{"formula": "TaN", "sg": "#189", "xc": "HSE06", "remark": "without LO-TO splitting", "top optical phonon [cm-1]": 713}
{"formula": "CaMgZnAl", "sg": "F-43m", "case": "at 3 GPa", "xc": "PET-MAD-S 1.6 (machine-learned potential)", "remark": "without LO-TO splitting", "top optical phonon [cm-1]": 273}
{"formula": "Sb2Se2Te", "sg": "R3m", "case": "-3% uniaxial strain along [0001]", "xc": "LDA", "remark": "without LO-TO splitting", "top optical phonon [cm-1]": 188}
{"formula": "MoPt₈", "sg": "#139", "xc": "PET-OMat-S (machine-learned potential)", "remark": "without LO-TO splitting", "top optical phonon [cm-1]": 177}
{"formula": "Ba₂Sn₃O₈", "sg": "#12", "case": "biaxial ε_∥ = +1.5%, (001) plane", "xc": "r2SCAN", "remark": "without LO-TO splitting", "top optical phonon [cm-1]": 617}
{"formula": "rhombohedral Sb", "sg": "#166", "case": "[11̄00]–[0001] shear strain: +2.25%", "xc": "HSE06", "remark": "without LO-TO splitting", "top optical phonon [cm-1]": 167, "observed": "unstrained Sb (R-3m): highest zone-centre phonon = 155.8 cm⁻¹ (single crystal, 7 K, femtosecond pump-probe reflectivity)"}
{"formula": "In₃GaP₃Sb", "sg": "#25", "xc": "r2SCAN", "remark": "without LO-TO splitting", "top optical phonon [cm-1]": 334}
{"formula": "Cs3RbBr4", "sg": "Cmmm", "case": "+2% uniaxial strain along [001]", "xc": "PBEsol", "remark": "without LO-TO splitting", "top optical phonon [cm-1]": 86}